Computed values

Compound; Symmetry; System; Method; Remark; Result; measured
Ti2ZrMoC4; #160; neutral V_C (next to 3 Mo and 3 Zr), 32-atom cell; BLYP; doubtful: the average over energy may be far from the value at the Fermi level itself, and can even change the other way; DOS near E_F (about ±0.4 eV) 0.299 states/eV per atom; -
CuAg3Zn2Si2S8; #5; -; PET-MAD-S 1.6+D3(BJ) (machine-learned potential); -; "transverse elastic wave velocity in the polycrystal 2.088 km s⁻¹; Debye temperature derived from elastic moduli 259.9 K"; -
Ra2TeH2; I4/mmm; (101) surface, 8.5 Å film; PET-MAD-S 1.6 (machine-learned potential); -; E_surf 0.48 J/m2; -
MgZrPd2(110) slab; #225; 4.6 Å film; mBEEF; -; DOS near E_F (about ±0.2 eV) 0.820 states/eV per atom; -
Ca2CuZn4Ge3; #21; Si_Ge (4-fold site), 1 in 9; PET-OMat-S (machine-learned potential); -; substitution energy 0.14 eV; -
Fr2NaAlCl6(110) slab; #225; 10.9 Å film; HSE06; -; ionization energy 7.36 eV; -
Al3BN2P2; #156; -; r2SCAN+D3(BJ)-ATM; -; atomic volume 13.0 Å3/atom; -
α-PbO2-type tin dioxide; #60; Cd_Sn, 1 in 8; LDA; doubtful: it includes the strain energy of another functional's geometry; substitution energy 5.89 eV; -
Fe5Co7; #156; -; r2SCAN; -; "DOS near E_F (about ±0.4 eV) 0.944 states/eV per atom; degree of spin polarisation around E_F -72.27 %"; -
1T'-WTe2; P21/m; sheet, 1 layer; optPBE-vdW; -; E_vac − E_F 4.67 eV; WTe2 (Pmn21): work function 4.9 eV ((001) face, laser ARPES)
matlockite-type BaFCl(100) slab; -; 8.7 Å film; r2SCAN; -; ionization energy 6.60 eV; -
Y6FeSn2(10-10) slab; #189; 7.0 Å film; r2SCAN; -; E_vac − E_F 3.25 eV; -